According to r2SCAN+rVV10, C2 Mn4 P1 Se1 (P-6m2, no. 187) has a calculated band gap of 0.0 eV. According to LDA, Al5 Cu3 Ni1 Pt1 (P4mm, no. 99) (remark: doubtful: it includes the strain energy of another functional's geometry) has a ΔE$_f$ of -0.5 eV/atom. According to r²SCAN, Mn1 O8 Rh2 Se1 (P2/m, no. 10) (on the lattice of MnRh2TeO8) has a mean nearest-neighbour distance of 1.932 Å and an average nearest-neighbor distance at the 6-coordinate Se site of 1.974 Å. At the rev-vdW-DF2 level, Ge1 In1 Te3 (P-31m, no. 162) (remark: doubtful: the gap is so narrow that the bands may be inverted) shows a directionally averaged hole effective mass (harmonic mean) of 0.233 m_e. Experimentally, Cr1 Pt3 (Pm-3m) has a net moment of 0.63 μB/atom (from the magnetisation, on an annealed alloy). According to OFR2, Cr1 Pt3 (P6$_3$/mmc, no. 194) (spins up-down-up-down) has a magnetic moment per atom of 0.0 Bohr magnetons per atom. At the r2SCAN+D3(BJ) level, thiourea (CH4N2S) phase VI (Pnma) (at 3 GPa) shows a largest S–ligand distance in the first coordination shell of 1.706 Å and a relative volume change of -13.28 %. At the HSE level, rocksalt CdO (-4.5% uniaxial strain along [001]) shows a strain energy E$_s$ of 13.62 meV atom⁻¹ and a uniaxial stress (tension positive) of -7.694 GPa. According to MACE-MPA-0+D3(BJ) (machine-learned potential), AgZnInSe3 (Cm) has a B$_0$ of 53 GPa. According to GGA-PBEsol, Sc5MnPd4 (P4/mmm) (spins alternating (100) planes) (remark: doubtful) has a largest local spin magnetic moment μ$_{spin}$ of 1.355 μ_B and an energy relative to the FM-initialized state of 19.87 meV per Mn atom. According to HSE, Ni1 P2 Si1 (P-4m2, no. 115) has a calculated band gap of 0.0 eV. At the mBJ level, Ba1 O12 Sc2 Te4 (P-1, no. 2) shows a calculated E$_g$^dir of 4.563 eV. According to r2SCAN+D4, C$_{16}$H$_6$S$_6$ (C2/c, no. 15) (at 0.5 GPa) has a directionally averaged hole effective mass (harmonic mean) of 1.212 m_e. According to PET-OMat-S (machine-learned potential), ordered Ge$_{2.5}$Si$_{1.5}$C$_3$ (Cm, no. 8) has a B$_0$ of 146 GPa. According to optB86b-vdW, Al2 Fe1 Ni1 (P4/mmm, no. 123) has a mean density of states in a window of roughly ±0.2 eV centred on E$_F$ of 0.554 states/eV per atom and a mean magnitude of the group velocity on the Fermi surface of 3.112 10⁵ m/s. According to r²SCAN, La3 Nb1 O7 (Pnma, no. 62) (+2.4% biaxial strain in the (100) plane) has a lowest optical phonon frequency at Γ (imaginary shown as negative) of 54.41 1/cm, a mean electronic dielectric constant ε$_∞$ of 4.534 and an isotropically averaged refractive index n(λ → ∞) of 2.129. Experiment gives BaFCl (P4/nmm) a volume of 23.25 Å³/atom (diffraction). According to LDA, matlockite-type BaFCl (P4/nmm) has a V/N of 22 Å³/atom.